{"compound": "Ba2BeP2", "space_group": "Ibam", "method": "HSE06 hybrid DFT", "calculated min. direct gap [eV]": 1.23}
{"compound": "LaY3P4", "space_group": "C2/m", "method": "r2SCAN+rVV10", "average volume per atom [A^3/atom]": 23.9}
{"compound": "Cs3MnO2(SeO3)", "space_group": "P-1", "method": "r2SCAN+U", "enthalpy of formation [eV/atom]": -1.63}
{"compound": "Na2LuBiS4", "space_group": "I-4m2", "method": "r2SCAN+rVV10", "enthalpy of formation [eV/atom]": -1.47}
{"compound": "CaCuAs", "space_group": "P63/mmc", "method": "HSE06 hybrid DFT", "average volume per atom [A^3/atom]": 20.1}
{"compound": "Ta4SiTe4", "space_group": "I4/mmm", "measured": "Ta4SiTe4 (Pbam): volume 25.67 Å³/atom (diffraction)", "method": "r2SCAN+rVV10", "average volume per atom [A^3/atom]": 31.9}
{"compound": "NO3Br", "space_group": "P21", "method": "HSE06 hybrid DFT", "calculated E_gap [eV]": 4.03}
{"compound": "NaSnN", "space_group": "P63mc", "method": "HSE06 hybrid DFT", "calculated E_gap [eV]": 1.75}
{"compound": "Ti4N5", "space_group": "I4/m", "method": "a learned potential, on a structure that the potential relaxed and DFT didn't", "volume after relaxation with a machine-learning interatomic potential instead of DFT [A^3/atom]": 10.06, "MLIP formation energy (MLIP-relaxed structure, no DFT relaxation) [eV/atom]": -1.518, "MLP-predicted formation energy with respect to competing phases for a structure relaxed by the MLP only, without DFT [meV/atom]": 83}
{"compound": "NaFeF4", "space_group": "Fdd2", "method": "r2SCAN meta-GGA", "enthalpy of formation [eV/atom]": -2.74}
{"compound": "NaOs2P2", "space_group": "I4/mmm", "method": "r2SCAN meta-GGA", "mass density [g/cm³]": 9.89, "E_compound − E_competing phases [meV/atom]": 35, "cohesive energy of the solid [eV/atom]": 5.23, "D(EF) [per eV per atom]": 0.50}
{"compound": "K2Au2SnS4", "space_group": "C222", "method": "r2SCAN meta-GGA", "enthalpy of formation [eV/atom]": -0.75}